Computed values

GFN1-xTB (tight binding) run on 1T-platinum(IV) sulfide (remark: doubtful: it relaxed to a cell whose proportions differ from the given one's by over 8%) finished: mean atomic volume = 16.1 Å3/atom [experimental value: volume = 18.26 Å³/atom (diffraction)]
DFT-PBEsol run on Rh3NiAl6 (Amm2) finished: mean atomic volume = 13.4 Å3/atom
DFT-r2SCAN run on MgNi8 (I4/mmm), no spin finished: mean density of states in a window of roughly ±0.4 eV centred on EF = 1.832 states/eV per atom
M06-SX run on lead metaniobate (Pmma) finished: photon energy at which the absorption coefficient reaches 10 μm⁻¹ = 4.526 eV, 589 nm reflectivity = 16.00 %, n(589 nm) = 2.333, Im(ñ) at 589 nm = 0.000, n(193 nm) = 2.701, Im(ñ) at 193 nm = 1.588 [experimental value: PbNb2O6 (changbaiite, R3m): refractive index = 2.476 (at 589 nm, along c)]
DFT-PBEsol run on Ta2TiO6 (Cm) finished: mean atomic volume = 11.3 Å3/atom
BLYP run on Sr2ZnPAs (Cmc21) finished: mean atomic volume = 28.1 Å3/atom
MS-B86bl run on Ca3Cd2Ge4 (C2/m) finished: mean density of states in a window of roughly ±0.2 eV centred on EF = 0.198 states/eV per atom
DFT-PBEsol run on magnesium orthogermanate (I-42d) finished: calculated energy band gap = 3.29 eV [experimental value: Mg2GeO4 (spinel, Fd-3m): optical gap = 5.1 eV (film, spectroscopic ellipsometry)]
DFT-r2SCAN run on ZnCd3SeTe3 (R3m) finished: formation energy = -0.56 eV atom⁻¹
DFT-PBEsol run on SrCaSnP2 (Cmc21) finished: formation energy = -0.83 eV atom⁻¹
DFT-HSE06 run on Sr4CrFeO6 (C2/m), +0.8% strain applied along the [001] axis finished: calculated Eg^dir = 1.817 eV, max. atomic spin moment ms = 3.598 μ_B
r²SCAN+rVV10 run on MnNiAl2 (P4/mmm) finished: mean density of states in a window of roughly ±0.2 eV centred on EF = 0.464 states/eV per atom, ⟨vF⟩ = 4.512 10⁵ m/s, degree of spin polarisation around EF = 8.65 %, max. atomic spin moment ms = 3.005 μ_B
TASK run on rock-salt barium sulphide, under biaxial strain of +1.6% in the (111) plane finished: calculated Eg^dir = 3.677 eV [experimental value: unstrained BaS (NaCl structure, Fm-3m): smallest direct gap = 3.94 eV (2 K, at X)]
HISS run on orthorhombic MnAl6 finished: calculated energy band gap = 0.00 eV [experimental value: band gap = 0 eV (metallic, no gap)]
MACE-MPA-0 (machine-learned potential) run on Sr4Bi2Se (I4/mmm) finished: B0 = 24 GPa
PET-OMAD-S (machine-learned potential) run on NbIr2Al (Fm-3m) finished: formation energy = -0.51 eV atom⁻¹